Simulation summary

Li2MnGeO5 in P4/nmm was studied in PBE+U, where its ΔEf equals -2.08 eV per atom.
Sr2BiNbSe6 in P4/mmm was studied in MACE-MPA-0 (machine-learned potential), where its ΔEf equals -0.81 eV per atom.
B2 CoFe in Pm-3m was studied in AM05, where its ΔEf equals -0.02 eV per atom.
Within WC, InSn2N in P63/mmc is found to have a ΔEf of 0.14 eV per atom.
Within MACE-MPA-0 (machine-learned potential), K2PtC2 in P-3m1 is found to have a ΔEf of -0.16 eV per atom.
Within GGA-PBE, fluorite-type nickel disilicide is found to have a ΔEf of -0.35 eV per atom. In experiments on NiSi2 (Fm-3m), the formation enthalpy is -86.5 kJ/mol (298 K).
YLuAl2O6 in I-42m was studied in GGA-PBEsol, where its ΔEf equals -3.38 eV per atom.
Within PW91, WTaIrPt in Pmm2 (remark: doubtful: it includes the strain energy of another functional's geometry) is found to have a ΔEf of -0.40 eV per atom.
Within PET-OMat-S (machine-learned potential), SrHg2Si2 in I4/mmm is found to have a ΔEf of -0.16 eV per atom.
PdMoS4 in Imma was studied in PET-OMat-S (machine-learned potential), where its ΔEf equals -0.30 eV per atom.
Within PET-OMAD-S (machine-learned potential), Ag3Zn3Sn2 in Pmm2 is found to have a ΔEf of 0.01 eV per atom.
Within MACE-MPA-0 (machine-learned potential), La2TiAlS6 in P4/mmm is found to have a ΔEf of -1.51 eV per atom.
Within GGA-PBEsol, LuScSi2O7 in C2 is found to have a ΔEf of -3.21 eV per atom.
tetragonal barium titanium oxide was studied in GGA-PBEsol, where its ΔEf equals -3.23 eV per atom. As measured, it has a formation enthalpy of -1660 kJ/mol, or -3.441 eV/atom (298 K, Barin's thermochemical tables).
Within GGA-PBEsol, VTi3Si8 in Pmm2 is found to have a ΔEf of -0.60 eV per atom.
Within vdW-DF2, NiAg in R-3m is found to have a ΔEf of 0.29 eV per atom.
Mn2InB2 in Cmmm was studied in PET-OMat-S (machine-learned potential), where its ΔEf equals -0.19 eV per atom.
Within r²SCAN, Ta3W2N5 in Amm2 is found to have a ΔEf of -0.87 eV per atom.
GeSi5 in P-6m2 was studied in r²SCAN, where its ΔEf equals 0.02 eV per atom.
lutetium tantalate in P2/c was studied in GGA-PBEsol (remark: doubtful: it relaxed to a cell whose proportions differ from the given one's by over 8%), where its ΔEf equals -3.40 eV per atom.
Within SCAN, WTi2Se6 in C2/m (remark: doubtful: it includes the strain energy of another functional's geometry) is found to have a ΔEf of -0.89 eV per atom.
Co2GaSn in P4/mmm was studied in SevenNet-l3i5 (machine-learned potential) (remark: doubtful: it relaxed to a cell whose proportions differ from the given one's by over 8%), where its ΔEf equals -0.08 eV per atom.
Within DFT-LDA, CSi3 in R3 (remark: doubtful: it includes the strain energy of another functional's geometry) is found to have a ΔEf of 0.21 eV per atom.
Nb3CrO8 in Immm was studied in DFT-LDA (remark: doubtful: it includes the strain energy of another functional's geometry), where its ΔEf equals -2.96 eV per atom.